Computed values

DFT (PBEsol) run on CsAg2F3 in Immm (remark: doubtful) finished: static permittivity = 11.0
DFT-LDA run on Sr2CdI6 in C2/m, on the lattice of Sr2MgI6 finished: calculated band gap = 2.12 eV
DFT (PBEsol) run on MgPd2O3 in C2/m, on the lattice of MgNi2O3 finished: density of states within about 0.4 eV of the Fermi level = 0.410 states/eV per atom, highest zone-centre vibration of the computed cell = 594.9 cm⁻¹
HSE06 hybrid DFT run on In2Al5Sb7 in R3m finished: volume = 30.9 Å³ per atom
r2SCAN meta-GGA run on ordered MgS0.25Te0.75 in Cm finished: lowest optical phonon at the zone centre (negative if imaginary) = 45.23 cm⁻¹
HSE06 hybrid DFT run on ScInO3 in P63/mmc finished: density = 5.362 g/cm³, mean distance to the nearest neighbour = 2.105 Å, lattice constant a = 3.474 Å, lattice constant c = 12.31 Å, mean distance from the Sc site to its 6 nearest neighbours = 2.209 Å
r2SCAN meta-GGA run on Ga5N2PAs2 in Cm finished: lowest optical phonon at the zone centre (negative if imaginary) = 73.63 cm⁻¹
r2SCAN meta-GGA run on LaCuSeTe in R-3m finished: density = 6.176 g/cm³, mean distance to the nearest neighbour = 2.799 Å, lattice constant a = 4.634 Å, lattice constant c = 35.48 Å, mean distance from the Cu site to its 4 nearest neighbours = 2.721 Å
DFT (PBEsol) run on SrRuSi3 in I4mm finished: energy of formation = -0.50 eV per atom
r2SCAN meta-GGA run on tetragonal lanthanum orthovanadate finished: bulk modulus = 117 GPa [experiment: LaVO4 (I41/amd): bulk modulus = 93 GPa (nanostructure, high-pressure XRD)]
r2SCAN meta-GGA run on Ca2CdO3 in Immm finished: energy of formation = -2.58 eV per atom
MACE-MPA-0 (machine-learned potential) run on Rh7Co in Fm-3m (remark: not the ground state) finished: longitudinal speed of sound in a polycrystal = 6.377 km/s, transverse speed of sound in a polycrystal = 3.556 km/s, elastic Debye temperature = 489.8 K
r2SCAN meta-GGA run on InGaB2N4 in I-42m finished: calculated smallest direct gap = 2.359 eV
MACE-MPA-0 (machine-learned potential) run on TaCr2Mn in F-43m (remark: without LO-TO splitting) finished: top optical phonon = 278 cm⁻¹
HSE06 hybrid DFT run on Mg2Rh3In in Cmmm, -0.75% uniaxial strain along [100] finished: calculated band gap = 0.00 eV
DFT (PBEsol) run on SbGa3NAs3 in Pm finished: energy of formation = -0.02 eV per atom
MS2 run on LaAu5 in P4/mmm finished: energy of formation = -0.30 eV per atom
PET-MAD-S 1.6 (machine-learned potential) run on CaAg2Ge2 in I4/mmm, +1% uniaxial strain along [110] finished: energy relative to the unstrained cell = 0.379 meV/atom, uniaxial stress, positive in tension = 0.587 GPa
r2SCAN+SOC run on TiTaWMo in Cmm2 finished: volume = 16.3 Å³ per atom
r2SCAN meta-GGA run on ordered Al0.8Ga0.2 in I4/m, on the lattice of Al4Si (remark: without LO-TO splitting) finished: top optical phonon = 335 cm⁻¹
r2SCAN meta-GGA run on aluminium nitride (AlN), -3.6% biaxial strain in the (10-10) plane (remark: without LO-TO splitting) finished: top optical phonon = 786 cm⁻¹ [experiment: AlN (F-43m): highest zone-centre phonon = 646 cm⁻¹ (film, infrared spectroscopic ellipsometry)]
r2SCAN-L run on CaTiPt2Al in I-4m2 finished: energy of formation = -0.95 eV per atom
r2SCAN meta-GGA run on gurimite (barium orthovanadate), at 12 GPa (remark: without LO-TO splitting) finished: top optical phonon = 921 cm⁻¹
MS-PBEl run on RbHgBiBr3Cl3 in P1 finished: energy of mixing from RbHgBiBr6 and RbHgBiCl6 in the P312 structure = -23.01 meV/atom